Simulation summary

Ca2CdNi2 (No. 71) / DFT-PBEsol / mean atomic volume 19.9 Å^3/atom
AgNCO (No. 148), P = 4 GPa / DFT-PBEsol / mean atomic volume 14.6 Å^3/atom; vs observed: AgNCO (R-3) at ambient pressure: volume 16.27 Å³/atom (diffraction)